Task: estimate the r2SCAN result for MoMn3B4 [Pm].
Answer: volume 9.1 Å³/atom

Task: estimate the HSE06+D3 result for zinc-blende InSb [F-43m].
Answer: volume 33.4 Å³/atom
Experimentally, InSb (F-43m) has a volume of 33.85 Å³/atom (diffraction).

Q: What does r2SCAN give for Cu2GaTe3 [Cc]?
A: The volume is 26.4 Å³/atom.

Q: What does r2SCAN+rVV10 give for Bi3O2Sr6 [I4/mmm]?
A: The volume is 30.7 Å³/atom.

Task: estimate the r2SCAN+rVV10 result for Mg5STe4 [I-4m2].
Answer: volume 30.8 Å³/atom

Q: What does r2SCAN give for Lu3O12Sb5 [I-43m]?
A: The volume is 15.2 Å³/atom.

Q: What does r2SCAN give for C2FLa2 [C2/c]?
A: The volume is 19.2 Å³/atom.

Task: estimate the r2SCAN result for Al2Fe5Si [I4/mmm].
Answer: volume 12.2 Å³/atom

Q: What does HSE06 give for chalcopyrite BeGeP2?
A: The volume is 17.4 Å³/atom.

Q: What does r2SCAN+rVV10 give for BaLi3Mg [Cmcm]?
A: The volume is 29.9 Å³/atom.

Task: estimate the r2SCAN result for Sc4Pd2In5 [Pbam].
Answer: volume 21.2 Å³/atom

Task: estimate the r2SCAN result for HfNZr [Pmn21].
Answer: volume 15.7 Å³/atom

Task: estimate the HSE06 result for NaO6Si2Tb [P-1].
Answer: volume 14.2 Å³/atom

Q: What does r2SCAN+rVV10 give for InTe2Y3 [Immm]?
A: The volume is 29.3 Å³/atom.

Q: What does HSE06 give for Ca2Fe2O5 [Ima2]?
A: The volume is 12.4 Å³/atom.
In experiments on Ca2Fe2O5 (Pnma), the volume is 12.40 Å³/atom (diffraction).

Task: estimate the r2SCAN result for α-GaPO4 [P3121].
Answer: volume 12.8 Å³/atom
Experiment gives it a volume of 12.60 Å³/atom (173 K, diffraction).

Task: estimate the r2SCAN result for KPt5 [P6/mmm].
Answer: volume 18.6 Å³/atom

Q: What does vdW-DF-cx give for Bi2Ge2S5 [P-3m1]?
A: The volume is 22.9 Å³/atom.

Task: estimate the r2SCAN result for Al3Ir4Li [I4/mmm].
Answer: volume 13.0 Å³/atom

Task: estimate the r2SCAN result for Ta6AlSb [Pm-3].
Answer: volume 17.9 Å³/atom

Q: What does r2SCAN give for C24Ga8NiTi16Zr16 [P-6m2] (NSP calculation)?
A: The volume is 13.4 Å³/atom.

Task: estimate the r2SCAN result for Li8AgTa7O24 [P1].
Answer: volume 10.5 Å³/atom

Task: estimate the r2SCAN result for NiO4Os [Cmmm].
Answer: volume 10.2 Å³/atom

Q: What does r2SCAN give for Lu5Pd4Si6 [Immm]?
A: The volume is 17.8 Å³/atom.

Q: What does r2SCAN+U give for CaMgO6Ti2 [R3]?
A: The volume is 10.9 Å³/atom.

Q: What does r2SCAN give for U2RhGe2 [C2/m]?
A: The volume is 21.1 Å³/atom.

Q: What does r2SCAN+D4 give for CdGe15Si16S48 [P1]?
A: The volume is 23.3 Å³/atom.

Task: estimate the r2SCAN+rVV10 result for Mg3Hg12WSe16 [I-43m].
Answer: volume 28.6 Å³/atom

Task: estimate the B3LYP result for Be16Se32SnZn15 [I-4].
Answer: volume 21.0 Å³/atom

Q: What does r2SCAN give for CaGe2Ni [Cmcm]?
A: The volume is 18.2 Å³/atom.

Q: What does r2SCAN give for Ta3W13 [Pm-3m]?
A: The volume is 16.2 Å³/atom.

Q: What does r2SCAN give for Ba2MgSn6 [P-3m1]?
A: The volume is 30.4 Å³/atom.